crystal	space group	functional	remark	result	measured
orthorhombic LiMgVO4 (lithium magnesium vanadium oxide)	Cmcm	HSEsol	-	optical dielectric constant 3.30	-
Na2MnGe2Se6	I4/mcm	vdW-DF-cx	-	lattice parameter along the a axis 7.709 Å; lattice constant c 18.842 Å	a = 7.772, c = 19.077 Å (153 K, diffraction)
V2GeC	P63/mmc	r2SCAN+D3	the same as without the splitting, since it is a metal in r²SCAN+D3	highest Γ-point phonon frequency including LO-TO splitting 676 1/cm	-
hexagonal HfB2	-	r2SCAN-L	-	average volume per atom 10 A^3/atom	volume = 9.90 Å³/atom (diffraction)
monoclinic Bi2Hg3S2Cl8	C2/m	RPBE	it relaxed far from the starting structure	enthalpy of formation -0.7 eV atom⁻¹	-
monoclinic CaFeSi2O6	C2/c	vdW-DF-cx	-	bulk elastic modulus 120 GPa	bulk modulus = 118 GPa (single crystal, single-crystal X-ray P-V data to 9.97 GPa)
monoclinic ZnAs2	-	HSE06	-	average volume per atom 24 A^3/atom	volume = 23.29 Å³/atom (diffraction)
tetragonal Sr2CuO2Br2	I4/mmm	PBE+D3	-	lattice parameter along the a axis 3.982 Å; lattice constant c 17.159 Å	a = 3.991, c = 17.136 Å (single crystal, single-crystal X-ray diffraction)
ReB4	P63/mmc	revPBE	-	enthalpy of formation -0.2 eV atom⁻¹	-
Ru2MnGe	Fm-3m	revPBE	-	m_spin(Mn) 3.08 Bohr magnetons	ordered moment = 3.8 μB (for Mn, neutron diffraction)
monoclinic BaGa2Ge2O8	P2_1/c	LDA	-	enthalpy of formation -2.3 eV atom⁻¹	-
EuB6	Pm-3m	vdW-DF-cx	-	magnetization M 1.0 μB/atom	net moment = 1 μB/atom
wulfenite (PbMoO4)	I4_1/a	HSE06+D3	D3 may have made this false	calculated Eg 3.8 eV	-
ulexite (NaCaB5O6(OH)6·5H2O)	-	HSE06+D3	-	calculated Eg 7.1 eV	-
orthorhombic Cs2HgSn3S8 (cesium mercury tin sulfide)	P2_12_12_1	SCAN	-	lattice parameter along the a axis 7.739 Å; lattice parameter b 12.602 Å; lattice constant c 18.094 Å	a = 7.667, b = 12.341, c = 17.901 Å (293 K, diffraction, on the paper's own axes)
CaZnOS	P63mc	HSE06+D3	-	lattice parameter along the a axis 3.711 Å; lattice constant c 11.234 Å	a = 3.757, c = 11.404 Å